Calculated properties

| crystal | symmetry | system | method | remark | result | experiment |
|---|---|---|---|---|---|---|
| lanthanum rhodium gallium germanide LaRh2GaGe | I4mm | Si_Ga, 1 in 5 | DFT (r2SCAN) | - | density of states within about 0.4 eV of the Fermi level 0.470 states/eV per atom | - |
| β-Nb2C | P-31m | (11-20) surface, 10.8 Å film | DFT (r2SCAN) | - | mean distance to the nearest neighbour 2.144 Å; distance between the film's outermost nuclei 9.584 Å; shortest distance between two atoms 2.037 Å | - |
| BaMgY2O5 | Immm | (100) surface, 3.8 Å film | mBEEF | doubtful: it includes the strain energy of another functional's geometry | surface energy 1.02 J/m² | - |
| Co4GaSe8 | F-43m | (001) surface, 15.0 Å film | DFT (PBEsol) | - | surface energy 0.32 J/m² | - |
| MgCd3AsSe2I | P1 | - | hybrid DFT (HSE06) | - | computed band gap 1.72 eV | - |
| W3MoSSe7 | Pm | As_Se (site 6 of 7), 1 in 14 | r²SCAN+rVV10 | - | lattice constant a 5.710 Å; lattice constant b 3.296 Å; lattice constant c 12.87 Å; mean distance from the doped site to its 3 nearest neighbours 2.528 Å; change in volume per atom -0.854 % | - |
| thallium copper hafnium sulfide Tl2Cu2HfS4 | C2/m | - | N12 | doubtful | hole mass (harmonic mean over directions) 0.999 m_e | - |
| Mg-Pt-Pd-Al compound MgPtPdAl | F-43m | (1 1 0) face, 17.4 Å film | mBEEF | doubtful: it includes the strain energy of another functional's geometry | surface energy 1.29 J/m² | - |
| sodium lanthanum chloride Na3LaCl6 | R-3 | (11-20) face, 7.0 Å film | HISS | - | electron affinity 1.62 eV | - |
| Ta-Rh compound TaRh3 | P63/mmc | (0001) face, 4.4 Å film | r²SCAN+SOC | - | computed band gap 0.00 eV | - |
| Au-Bi compound AuBi | - | (001) film, about 12 Å thick, with Pd for the outermost Au | DFT (PBEsol) | - | work function 4.39 eV | - |
| PbSn5Se6 | C2/m | (010) surface, 19.0 Å film | hybrid DFT (HSE06) | - | computed smallest direct gap 0.162 eV | - |
| hexagonal LiO | P63/mmc | Zn substituting for Li (site 1 of 2), 1 in 36 | AM05 | - | net spin moment of the cell 0.925 μB; largest spin moment on one atom 0.058 μB | - |
| Ca-Zn-Ga-Al compound Ca2Zn3Ga4Al | P-4m2 | Zn_i^0, 30-atom cell | r²SCAN+SOC | - | density of states within about 0.4 eV of the Fermi level 0.225 states/eV per atom | - |
| MgMnSi | P4/nmm | (100) surface, 7.6 Å film | DFT (LDA) | - | density of states within about 0.2 eV of the Fermi level 0.617 states/eV per atom; spin polarisation near the Fermi level -7.90 %; largest spin moment on one atom 3.058 μB | - |
| AgGa6Sn | P4/mmm | Cu substituting for Ag, 1 in 4 | DFT (PBEsol) | - | substitution energy 0.18 eV | - |
| W2Mo5 | I4/mmm | (101) surface, 9.3 Å film | r²SCAN+SOC | doubtful | density of states within about 0.2 eV of the Fermi level 0.753 states/eV per atom | - |
| yttrium iron palladium silicide YFePdSi2 | I-4m2 | (1 0 0) face, 9.9 Å film | hybrid DFT (HSE06) | - | net moment 0.55 μB per atom | - |
| BiTlF6 | R-3 | Sb substituting for Bi, 1 in 4 | PET-OMat-S+D3(BJ) (machine-learned potential) | - | substitution energy 0.46 eV | - |
| OsCd2C6N6 | P-31m | V_Cd^0, 30-atom cell, from the pure elements | SCAN+rVV10 | doubtful: it includes the strain energy of another functional's geometry | defect formation energy 5.79 eV | - |
| Cd4HgSeTe4 | Cm | (0 1 0) face, 4.5 Å film | HISS | - | electron affinity 3.27 eV | - |
| ordered Ga0.5Al0.5Sb | I-42d | - | hybrid DFT (HSE06) | - | computed widest gap near the Fermi level 1.381 eV; computed gap between filled and empty levels 1.381 eV | - |
| palmierite-type Ba3Nb2O8 | - | - | DFT (PBEsol) | - | volume 17.0 Å³ per atom | volume = 17.29 Å³/atom (diffraction) |
| Fe-Co-Ni compound Fe5Co4Ni | P4/m | - | DFT (PBEsol) | - | density of states within about 0.2 eV of the Fermi level 0.959 states/eV per atom; spin polarisation near the Fermi level -67.81 %; shear modulus (Hill average) 75.12 GPa; Young's modulus (Hill average) 202.0 GPa; elastic constant C11 327.5 GPa; elastic constant C12 119.7 GPa | - |
| Ta-Nb compound Ta2Nb7 | C2/m | Hf_Nb (site 1 of 4), 1 in 28 | r²SCAN+rVV10 | - | density of states within about 0.4 eV of the Fermi level 1.319 states/eV per atom | - |
| Ti3Ni3GeSi2 | P-62m | (10-10) face, 21.0 Å film | vdW-DF2 | - | density of states within about 0.2 eV of the Fermi level 0.709 states/eV per atom | - |
| La3SeS2 | P-3m1 | V_S^0, 24-atom cell | AM05 | - | density of states within about 0.4 eV of the Fermi level 0.625 states/eV per atom | - |
| Ta-Ru-Rh compound TaRu2Rh | P4/mmm | Rh_Ru^0, 32-atom cell | DFT (r2SCAN) | - | mean outward shift of the defect site's first shell of neighbours 0.006 Å; largest shift of a host atom 0.015 Å | - |
| V-Cu compound VCu2 | I4/mmm | - | DFT (PBEsol) | - | energy of formation 0.08 eV per atom | - |
| Ru4Pd2Ni2Si7Ge | Cm | - | DFT (r2SCAN) | - | density of states within about 0.4 eV of the Fermi level 0.294 states/eV per atom; energy of mixing from Ru2PdNiGe4 and Ru2PdNiSi4 in the Pm structure 6.412 meV/atom | - |
| yttrium scandium indium nitride YSc3In2N6 | P-3m1 | Pb_In, 1 in 8 | hybrid DFT (HSE06) | - | computed widest gap near the Fermi level 1.685 eV; computed gap between filled and empty levels 0.000 eV | - |
| Gd-Fe compound GdFe2 | Fd-3m | C_i^0, 24-atom cell | MS-PBEl | - | density of states within about 0.4 eV of the Fermi level 0.901 states/eV per atom; spin polarisation near the Fermi level -33.36 %; net spin moment of the cell 82.8 μB; largest spin moment on one atom 6.711 μB | - |